Calculated properties

## ordered InP0.5As0.5 (No. 123)
DFT (r2SCAN) results
volume: 22 Å³ per atom

## Pt4NiCu5 intermetallic (No. 12)
DFT-PBEsol results
volume: 13 Å³ per atom

## SrBiAsS6 (No. 149)
hybrid DFT (HSE06) results
volume: 26 Å³ per atom

## ordered Zr0.25Ti0.75Te3 (No. 8)
rVV10 results
volume: 29 Å³ per atom

## Rb2SrCr2O8 (R-3m)
PET-OMAD-S (machine-learned potential) results
volume: 16 Å³ per atom

## Cr4AlGeC2 (P-6m2)
SevenNet-l3i5 (machine-learned potential) results
volume: 11 Å³ per atom

## Ta8Sn intermetallic (No. 139)
PET-MAD-S 1.6 (machine-learned potential) results
volume: 18 Å³ per atom

## pyrite-type PdSe2
MACE-MPA-0 (machine-learned potential) results
volume: 20 Å³ per atom
experimental value: PdSe2 (Pbca): volume = 21.20 Å³/atom (diffraction)

## ordered Pd2In0.5Ga2.5 (No. 8)
DFT (r2SCAN) results
volume: 17 Å³ per atom

## KLi2LuSb2 (C2/m)
DFT-PBEsol results
volume: 26 Å³ per atom

## Nb2Co3Ir3 intermetallic (No. 69)
DFT-PBEsol results
volume: 13 Å³ per atom

## BeZn3Te4 (I-42m)
DFT (r2SCAN) results
volume: 27 Å³ per atom